First-principles data

MnAsTe2 (No. 166), superlattice with 1/1 periodicity by PET-OMat-S (machine-learned potential) → energy of formation 0.12 eV per atom
chalcopyrite magnesium germanium diarsenide by HSE06 → energy of formation -0.36 eV per atom
Sr2CeZrN4 (No. 10), superlattice with 1/1 periodicity by PBEsol → energy of formation -1.34 eV per atom
RhAuIn4 (No. 123) by PBEsol → energy of formation -0.28 eV per atom
FePd5 (No. 65) by PBEsol → energy of formation -0.08 eV per atom
Hf2Nb2C2SeS (P3m1), 2 + 2 superlattice by vdW-DF-cx (remark: doubtful: it includes the strain energy of another functional's geometry) → energy of formation -1.16 eV per atom
FeNi5 (No. 65) by PET-OMat-S (machine-learned potential) → energy of formation -0.06 eV per atom
tetragonal germanium monoarsenide by RPA@r2SCAN → energy of formation 0.11 eV per atom
GeHfO3 (No. 160) by r2SCAN → energy of formation -2.74 eV per atom
YGa2 (No. 12) by PET-OMAD-S (machine-learned potential) → energy of formation -0.60 eV per atom [lab value: YGa2 (P6/mmm): formation enthalpy -204.3 kJ/mol (powder, high-temperature direct synthesis calorimetry)]
Y4PTeSe2 (No. 10) by PBEsol → energy of formation -1.73 eV per atom
UCo4Sn (No. 216) by PET-OMat-S (machine-learned potential) → energy of formation -0.13 eV per atom
CoNiCuSn (No. 6), superlattice with 2/2 periodicity by SOGGA (remark: doubtful: it includes the strain energy of another functional's geometry) → energy of formation -0.09 eV per atom
Ti2TaNbBi2 (P4mm), 1 + 1 superlattice by SevenNet-0 (machine-learned potential) → energy of formation 0.04 eV per atom
TiTaCo (Fmmm) by MACE-MPA-0 (machine-learned potential) → energy of formation -0.27 eV per atom
BaSrCd2Sb4 (No. 99), superlattice with 3/3 periodicity by r2SCAN → energy of formation -0.71 eV per atom